Measurements on K2CrO4 (Pnma) find a formation enthalpy of -1403.7 kJ/mol (298 K).
Q: What does GGA-PBE give for β-K2CrO4?
A: The enthalpy of formation is -2.04 eV per atom.

Task: estimate the HSE result for orthorhombic PdSe2.
Answer: enthalpy of formation -0.41 eV per atom

When RuSb2 (Pnnm) is measured, the smallest direct gap is 0.79 eV (orthorhombic marcasite-type, single crystal, along c, infrared reflectivity).
Q: What does DD-r2SCANH give for marcasite-type RuSb2 (geometry optimized with r2SCAN)?
A: The calculated minimum direct band gap is 0.77 eV.

As measured, CdO (Fm-3m) has an optical gap of 2.5 eV (direct).
Q: What does B3LYP give for CdO (Fm-3m)?
A: The calculated energy gap is 1.17 eV.

Q: What does r2SCAN+rVV10 give for szomolnokite (FeSO4·H2O) (remark: in its own antiferromagnetic order)?
A: The magnetic moment per atom is 0.00 μB per atom.

Task: estimate the HSEsol result for FeB-type YNi.
Answer: enthalpy of formation -0.42 eV per atom

When EuTe (phase not stated) is measured, the zone-centre LO phonon is 145 cm⁻¹ (1.8 K, resonant Raman scattering).
Task: estimate the HSE06+D3 result for rock-salt EuTe.
Answer: highest Γ phonon frequency (with NAC) 150 1/cm and longitudinal-optical (LO) phonon frequency at the Brillouin zone center 150 1/cm

Task: estimate the r²SCAN result for otavite (CdCO3) (R-3c, no. 167).
Answer: cohesive energy per atom 4.95 eV per atom

Q: What does rVV10 give for Rh2TiSn (I4/mmm)?
A: The cell parameter a is 4.172 Å and the c is 7.439 Å.

Q: What does RPBE give for KNb3O8 (Cmcm) (remark: without LO-TO splitting)?
A: The highest phonon wavenumber at q = 0 (without LO–TO splitting) is 947 1/cm.

Task: estimate the PBE+D3 result for Fe2TiO4 (Imma, no. 74) (remark: D3 may have made this false).
Answer: cell parameter a 5.810 Å, cell length b 5.993 Å and c 8.506 Å

Experimentally, Dy2S3 (Pnma) has a band gap of 1.77 eV (orthorhombic).
Task: estimate the B3LYP result for alpha-Dy2S3 (geometry optimized with r2SCAN) (remark: 4f levels left out).
Answer: calculated energy gap 1.98 eV

Experimentally, YAl2 (Fd-3m) has a C11 of 171 GPa.
Task: estimate the B3LYP result for YAl2 (Fd-3m, no. 227).
Answer: isotropic shear modulus 60.1 GPa, orientation-averaged Young's modulus 144 GPa, effective isotropic Poisson ratio 0.196, elastic stiffness constant C11 171 GPa, elastic stiffness constant C12 32.7 GPa and elastic stiffness constant C13 32.7 GPa

In experiments on Cr2AlC (P63/mmc), a = 2.86, c = 12.8 Å.
Q: What does LAK give for Cr2AlC MAX phase (P63/mmc)?
A: The cell parameter a is 2.866 Å and the c is 13.328 Å.

In the lab, GaBO3 (R-3c) shows a volume of 8.53 Å³/atom (100 K, diffraction).
Task: estimate the vdW-DF2 result for calcite-type GaBO3 (R-3c).
Answer: mean atomic volume 9.3 Å³ per atom

Q: What does HSE give for Nd2Zr2O7 (Fd-3m)?
A: The highest Γ phonon frequency (with NAC) is 762 1/cm.